Simulation summary

Within r2SCAN+rVV10, monoclinic Cs3InO3 (P2_1/c) is found to have a highest phonon frequency of 578 cm-1, a highest longitudinal phonon frequency at gamma of 577 cm-1, a mean phonon frequency of 183 cm-1, a Debye temperature of the mean phonon frequency of 351 K, a widest phonon gap of 116 cm-1 and a zero point energy of 34.0 meV/atom.
orthorhombic MgScCrS4 (Imma) was studied in DFT-r2SCAN, where its highest phonon frequency equals 411 cm-1, its highest longitudinal phonon frequency at gamma equals 411 cm-1, its mean phonon frequency equals 242 cm-1, its Debye temperature of the mean phonon frequency equals 465 K, its widest phonon gap equals 0 cm-1 and its zero point energy equals 45.1 meV/atom.
rhombohedral KLi6IrO6 (R-3m) was studied in DFT-r2SCAN, where its highest phonon frequency equals 701 cm-1, its highest longitudinal phonon frequency at gamma equals 690 cm-1, its mean phonon frequency equals 403 cm-1, its Debye temperature of the mean phonon frequency equals 774 K, its widest phonon gap equals 0 cm-1 and its zero point energy equals 75.0 meV/atom.
tetragonal Gd2ReO5 (P4/n) was studied in DFT-r2SCAN, where its highest phonon frequency equals 780 cm-1, its mean phonon frequency equals 320 cm-1, its Debye temperature of the mean phonon frequency equals 613 K, its widest phonon gap equals 44 cm-1, its zero point energy equals 59.5 meV/atom and its isochoric specific heat at 298 K equals 0.274 J/(g K).
Within DFT-r2SCAN, tetragonal YRh2PtB (P4/mmm) is found to have a highest phonon frequency of 725 cm-1, a mean phonon frequency of 217 cm-1, a Debye temperature of the mean phonon frequency of 415 K, a widest phonon gap of 183 cm-1, a zero point energy of 40.3 meV/atom and an isochoric specific heat at 298 K of 0.220 J/(g K).
Within DFT-r2SCAN, trigonal Y6MnSi2S14 (P3) is found to have a highest phonon frequency of 578 cm-1, a highest longitudinal phonon frequency at gamma of 575 cm-1, a mean phonon frequency of 227 cm-1, a Debye temperature of the mean phonon frequency of 436 K, a widest phonon gap of 95 cm-1 and a zero point energy of 42.2 meV/atom.
hexagonal KAgTe (P6_3/mmc) was studied in r2SCAN+rVV10, where its highest phonon frequency equals 164 cm-1, its highest longitudinal phonon frequency at gamma equals 160 cm-1, its mean phonon frequency equals 96 cm-1, its Debye temperature of the mean phonon frequency equals 183 K, its widest phonon gap equals 0 cm-1 and its zero point energy equals 17.8 meV/atom.
monoclinic SrMg3TiN4 (Cm) was studied in DFT-r2SCAN, where its highest phonon frequency equals 800 cm-1, its highest longitudinal phonon frequency at gamma equals 800 cm-1, its mean phonon frequency equals 377 cm-1, its Debye temperature of the mean phonon frequency equals 724 K, its widest phonon gap equals 0 cm-1 and its zero point energy equals 70.2 meV/atom.
triclinic Ba2Co(AsO4)2 (P-1) was studied in r2SCAN+U, where its highest phonon frequency equals 892 cm-1, its highest longitudinal phonon frequency at gamma equals 892 cm-1, its mean phonon frequency equals 344 cm-1, its Debye temperature of the mean phonon frequency equals 661 K, its widest phonon gap equals 265 cm-1 and its zero point energy equals 64.1 meV/atom.
Nd4O4Se3 (Amm2) was studied in DFT-r2SCAN, where its highest phonon frequency equals 560 cm-1, its highest longitudinal phonon frequency at gamma equals 524 cm-1, its mean phonon frequency equals 230 cm-1, its Debye temperature of the mean phonon frequency equals 441 K, its widest phonon gap equals 80 cm-1 and its zero point energy equals 42.7 meV/atom.
half-Heusler MgPdSb was studied in DFT-r2SCAN, where its highest phonon frequency equals 232 cm-1, its mean phonon frequency equals 150 cm-1, its Debye temperature of the mean phonon frequency equals 288 K, its widest phonon gap equals 62 cm-1, its zero point energy equals 27.9 meV/atom and its isochoric specific heat at 298 K equals 0.282 J/(g K). In experiments on it, the Debye temperature is 282 K (polycrystal, calorimetric, low-temperature heat capacity).
Within r2SCAN+U+rVV10, trigonal FeIrBr6 (P-31c) is found to have a highest phonon frequency of 238 cm-1, a mean phonon frequency of 139 cm-1, a Debye temperature of the mean phonon frequency of 266 K, a widest phonon gap of 27 cm-1, a zero point energy of 25.8 meV/atom and an isochoric specific heat at 298 K of 0.262 J/(g K).
trigonal BiCoSeO6 (P-31c) was studied in r2SCAN+U, where its highest phonon frequency equals 730 cm-1, its mean phonon frequency equals 400 cm-1, its Debye temperature of the mean phonon frequency equals 768 K, its widest phonon gap equals 57 cm-1, its zero point energy equals 74.5 meV/atom and its isochoric specific heat at 298 K equals 0.364 J/(g K).
Within DFT-r2SCAN, orthorhombic Au2O3 (Fdd2) is found to have a highest phonon frequency of 657 cm-1, a highest longitudinal phonon frequency at gamma of 657 cm-1, a mean phonon frequency of 353 cm-1, a Debye temperature of the mean phonon frequency of 677 K, a widest phonon gap of 126 cm-1 and a zero point energy of 65.6 meV/atom.
Within DFT-r2SCAN, monoclinic Ba2LaPaO6 (P2_1/c) is found to have a highest phonon frequency of 698 cm-1, a mean phonon frequency of 235 cm-1, a Debye temperature of the mean phonon frequency of 450 K, a widest phonon gap of 137 cm-1, a zero point energy of 43.7 meV/atom and an isochoric specific heat at 298 K of 0.295 J/(g K).
LiCoAs (P4/nmm) was studied in DFT-r2SCAN, where its highest phonon frequency equals 361 cm-1, its mean phonon frequency equals 226 cm-1, its Debye temperature of the mean phonon frequency equals 434 K, its widest phonon gap equals 0 cm-1, its zero point energy equals 42.1 meV/atom and its isochoric specific heat at 298 K equals 0.477 J/(g K).
tetragonal Al2Sn(BO3)2F2 (I4_1/amd) was studied in DFT-r2SCAN, where its highest phonon frequency equals 1484 cm-1, its mean phonon frequency equals 529 cm-1, its Debye temperature of the mean phonon frequency equals 1015 K, its widest phonon gap equals 236 cm-1, its zero point energy equals 98.4 meV/atom and its isochoric specific heat at 298 K equals 0.621 J/(g K).
Within DFT-r2SCAN, orthorhombic CaTa2O6 (Pnma) is found to have a highest phonon frequency of 906 cm-1, a mean phonon frequency of 366 cm-1, a Debye temperature of the mean phonon frequency of 703 K, a widest phonon gap of 45 cm-1, a zero point energy of 68.2 meV/atom and an isochoric specific heat at 298 K of 0.342 J/(g K).
rosiaite-type MnSb2O6 was studied in r2SCAN+U, where its highest phonon frequency equals 690 cm-1, its highest longitudinal phonon frequency at gamma equals 688 cm-1, its mean phonon frequency equals 386 cm-1, its Debye temperature of the mean phonon frequency equals 741 K, its widest phonon gap equals 68 cm-1 and its zero point energy equals 71.8 meV/atom.
Within DFT-r2SCAN, stannite-type Cu2MgSnS4 is found to have a highest phonon frequency of 377 cm-1, a highest longitudinal phonon frequency at gamma of 370 cm-1, a mean phonon frequency of 205 cm-1, a Debye temperature of the mean phonon frequency of 394 K, a widest phonon gap of 49 cm-1 and a zero point energy of 38.2 meV/atom.
calcite-type InBO3 was studied in DFT-r2SCAN, where its highest phonon frequency equals 1389 cm-1, its highest longitudinal phonon frequency at gamma equals 1389 cm-1, its mean phonon frequency equals 524 cm-1, its Debye temperature of the mean phonon frequency equals 1005 K, its widest phonon gap equals 292 cm-1 and its zero point energy equals 97.5 meV/atom.
Sr2CrSbO6 (I4/m) was studied in r2SCAN+U, where its highest phonon frequency equals 798 cm-1.
cubic MgZrRhAl (F-43m) was studied in DFT-r2SCAN, where its highest phonon frequency equals 370 cm-1, its highest longitudinal phonon frequency at gamma equals 339 cm-1, its mean phonon frequency equals 214 cm-1, its Debye temperature of the mean phonon frequency equals 410 K, its widest phonon gap equals 11 cm-1 and its zero point energy equals 39.8 meV/atom.
Within r2SCAN+rVV10, monoclinic LaAs2 (P2_1/c) is found to have a highest phonon frequency of 238 cm-1, a highest longitudinal phonon frequency at gamma of 233 cm-1, a mean phonon frequency of 138 cm-1, a Debye temperature of the mean phonon frequency of 264 K, a widest phonon gap of 27 cm-1 and a zero point energy of 25.6 meV/atom.
orthorhombic La3Sn7 (Cmmm) was studied in DFT-r2SCAN, where its highest phonon frequency equals 160 cm-1, its mean phonon frequency equals 92 cm-1, its Debye temperature of the mean phonon frequency equals 177 K, its widest phonon gap equals 0 cm-1, its zero point energy equals 17.2 meV/atom and its isochoric specific heat at 298 K equals 0.196 J/(g K).
Within r2SCAN+rVV10, BaLa2S4 (I-42d) is found to have a highest phonon frequency of 304 cm-1, a highest longitudinal phonon frequency at gamma of 304 cm-1, a mean phonon frequency of 164 cm-1, a Debye temperature of the mean phonon frequency of 315 K, a widest phonon gap of 6 cm-1 and a zero point energy of 30.6 meV/atom.
Within DFT-r2SCAN, tetragonal SrGa2S4 (I422) is found to have a highest phonon frequency of 402 cm-1, a mean phonon frequency of 207 cm-1, a Debye temperature of the mean phonon frequency of 396 K, a widest phonon gap of 61 cm-1, a zero point energy of 38.4 meV/atom and an isochoric specific heat at 298 K of 0.444 J/(g K).
rhombohedral AgTaO3 (R-3) was studied in DFT-r2SCAN, where its highest phonon frequency equals 785 cm-1, its highest longitudinal phonon frequency at gamma equals 784 cm-1, its mean phonon frequency equals 316 cm-1, its Debye temperature of the mean phonon frequency equals 606 K, its widest phonon gap equals 30 cm-1 and its zero point energy equals 58.7 meV/atom.
tetragonal Sr3AlHO4 (I4/mcm) was studied in DFT-r2SCAN, where its highest phonon frequency equals 1063 cm-1, its highest longitudinal phonon frequency at gamma equals 1062 cm-1, its mean phonon frequency equals 368 cm-1, its Debye temperature of the mean phonon frequency equals 705 K, its widest phonon gap equals 143 cm-1 and its zero point energy equals 68.4 meV/atom.
tetragonal CaF2 (P4_2/mnm) was studied in DFT-r2SCAN, where its highest phonon frequency equals 504 cm-1, its highest longitudinal phonon frequency at gamma equals 504 cm-1, its mean phonon frequency equals 244 cm-1, its Debye temperature of the mean phonon frequency equals 469 K, its widest phonon gap equals 0 cm-1 and its zero point energy equals 45.5 meV/atom. When CaF2 (Fm-3m) is measured, the Debye temperature is 470 K (calorimetric, Debye fit near T = 0.3 theta). When CaF2 (fluorite, Fm-3m) is measured, the zone-centre LO phonon is 473 cm⁻¹.
Within DFT-r2SCAN, orthorhombic AgF3 (Pnma) is found to have a highest phonon frequency of 555 cm-1, a highest longitudinal phonon frequency at gamma of 555 cm-1, a mean phonon frequency of 240 cm-1, a Debye temperature of the mean phonon frequency of 460 K, a widest phonon gap of 56 cm-1 and a zero point energy of 44.6 meV/atom.
Nd2TeS2 (P-3m1) was studied in r2SCAN+rVV10, where its highest phonon frequency equals 310 cm-1, its highest longitudinal phonon frequency at gamma equals 310 cm-1, its mean phonon frequency equals 156 cm-1, its Debye temperature of the mean phonon frequency equals 300 K, its widest phonon gap equals 50 cm-1 and its zero point energy equals 29.1 meV/atom.